{"compound": "ScAlN2", "space_group": "P2/m", "system": "Si substituting for Al (site 1 of 3), 1 in 8", "method": "HSE", "calculated largest energy gap near the Fermi level [eV]": 2.002, "calculated energy gap between occupied and unoccupied states [eV]": 0.000}
{"compound": "Ca2SnSe4", "space_group": "Pbam", "method": "HSE", "remark": "doubtful", "calculated largest energy gap near the Fermi level [eV]": 0.956}
{"compound": "α-Y2Si2O7", "space_group": "P-1", "method": "PBE0", "calculated largest energy gap near the Fermi level [eV]": 7.311, "calculated energy gap between occupied and unoccupied states [eV]": 7.311}
{"compound": "Zn8SeTe7", "space_group": "Cm", "system": "neutral native Zn interstitial, 32-atom simulation cell", "method": "DD-RSH-CAM", "calculated largest energy gap near the Fermi level [eV]": 0.617, "calculated energy gap between occupied and unoccupied states [eV]": 0.410}
{"compound": "cadmium zinc telluride Cd2ZnTe3", "space_group": "P1", "system": "Se replacing Te (site 6 of 6), 1/12 substitution", "method": "WC", "calculated largest energy gap near the Fermi level [eV]": 0.641, "calculated energy gap between occupied and unoccupied states [eV]": 0.641}
{"compound": "Sr2SnO4 (strontium orthostannate)", "space_group": "P4_2/ncm", "system": "As replacing Sn, 1/4 substitution", "expt.": "undoped Sr2SnO4 (Cmce): optical gap = 4.6 eV (roughly, at an unstated temperature, by optical absorption)", "method": "SCAN0", "calculated largest energy gap near the Fermi level [eV]": 2.542, "calculated energy gap between occupied and unoccupied states [eV]": 0.000}
{"compound": "zirconium titanium tin sulfide ZrTiSnS6", "system": "ultrathin sheet", "method": "TM", "calculated largest energy gap near the Fermi level [eV]": 0.697, "calculated energy gap between occupied and unoccupied states [eV]": 0.697}
{"compound": "Pb5STe4", "space_group": "C2/m", "system": "neutral Pb vacancy (site 2 of 3), 30-atom simulation cell", "method": "HSE", "calculated largest energy gap near the Fermi level [eV]": 1.347, "calculated energy gap between occupied and unoccupied states [eV]": 0.000}
{"compound": "RbGeO6I", "space_group": "P312", "system": "neutral native Ge interstitial, 27-atom simulation cell", "method": "HISS+SOC", "calculated largest energy gap near the Fermi level [eV]": 4.050, "calculated energy gap between occupied and unoccupied states [eV]": 4.050}
{"compound": "Cd3PCl3", "space_group": "Pm", "system": "N substituting for P, 1 in 4", "expt.": "undoped Cd3PCl3 (phase not stated): optical gap = 2.7 eV (UV-visible absorption)", "method": "HSE", "calculated largest energy gap near the Fermi level [eV]": 2.091, "calculated energy gap between occupied and unoccupied states [eV]": 2.091}
{"compound": "wurtzite CdSe", "space_group": "P63mc", "system": "Ge substituting for Cd, 1 in 18", "expt.": "undoped CdSe (wurtzite, P63mc): band gap = 1.73 eV", "method": "r²SCAN", "calculated largest energy gap near the Fermi level [eV]": 0.715, "calculated energy gap between occupied and unoccupied states [eV]": 0.715}
{"compound": "cubic scandia", "expt.": "band gap = 6.0 eV (cubic)", "method": "DD-RSH-CAM", "calculated largest energy gap near the Fermi level [eV]": 7.397, "calculated energy gap between occupied and unoccupied states [eV]": 7.397}
{"compound": "Ga3AlN4", "space_group": "R3m", "system": "As substituting for N (site 4 of 4), 1 in 16", "expt.": "Al0.25Ga0.75N (alloy, amorphous): optical gap = 4.1 eV (film, from transmission cutoff near 300 nm, UV-visible transmission)", "method": "DFT-LDA", "calculated largest energy gap near the Fermi level [eV]": 0.737, "calculated energy gap between occupied and unoccupied states [eV]": 0.737}
{"compound": "K3V5O14", "space_group": "P31m", "system": "Ta substituting for V (4-fold site), 1 in 10", "method": "MN12-SX", "calculated largest energy gap near the Fermi level [eV]": 3.695, "calculated energy gap between occupied and unoccupied states [eV]": 3.695}
{"compound": "Cd2STe", "space_group": "I-42d", "method": "TPSSh", "calculated largest energy gap near the Fermi level [eV]": 1.538, "calculated energy gap between occupied and unoccupied states [eV]": 1.538}
{"compound": "Al2BaS2Se2", "space_group": "Cccm", "system": "As replacing S, 1/8 substitution", "method": "PBEsol+D3", "calculated largest energy gap near the Fermi level [eV]": 2.459, "calculated energy gap between occupied and unoccupied states [eV]": 0.062}
{"compound": "Al2GaBN4", "space_group": "I-4", "system": "Ge replacing Ga, 1/5 substitution", "method": "HSE", "calculated largest energy gap near the Fermi level [eV]": 4.206, "calculated energy gap between occupied and unoccupied states [eV]": 0.000}
{"compound": "Ga3BAs4", "space_group": "P1", "system": "neutral Ga vacancy (site 3 of 3), 32-atom simulation cell", "method": "HSE", "calculated largest energy gap near the Fermi level [eV]": 0.716, "calculated energy gap between occupied and unoccupied states [eV]": 0.000}
{"compound": "wolframite-type magnesium molybdate", "space_group": "P2/c", "system": "Te replacing Mo, doped with 25% tellurium", "expt.": "undoped MgMoO4 (C2/m): band gap = 4.97 eV (single crystal, optical absorption edge)", "method": "DFT-LDA", "calculated largest energy gap near the Fermi level [eV]": 2.629, "calculated energy gap between occupied and unoccupied states [eV]": 2.629}
{"compound": "CuBS2", "space_group": "I-42d", "system": "In substituting for B, 1 in 8", "expt.": "CuBS2 (I-42d): optical gap = 3.61 eV (at an unstated temperature, by diffuse reflectance, on a powder)", "method": "Hartree-Fock", "calculated largest energy gap near the Fermi level [eV]": 9.582, "calculated energy gap between occupied and unoccupied states [eV]": 9.582}
{"compound": "Cd2SSe", "space_group": "Cm", "method": "HSE", "calculated largest energy gap near the Fermi level [eV]": 1.772, "calculated energy gap between occupied and unoccupied states [eV]": 1.772}
{"compound": "copper molybdenum telluride Cu2MoTe4", "space_group": "I-4", "method": "DFT-LDA", "calculated largest energy gap near the Fermi level [eV]": 0.335, "calculated energy gap between occupied and unoccupied states [eV]": 0.335}
{"compound": "2H-molybdenum disulphide", "space_group": "P6_3/mmc", "method": "DFT-LDA", "calculated largest energy gap near the Fermi level [eV]": 0.812, "calculated energy gap between occupied and unoccupied states [eV]": 0.812}
{"compound": "Zn2Cd2SSe3", "space_group": "P3m1", "method": "GGA-PBEsol", "calculated largest energy gap near the Fermi level [eV]": 0.803, "calculated energy gap between occupied and unoccupied states [eV]": 0.803}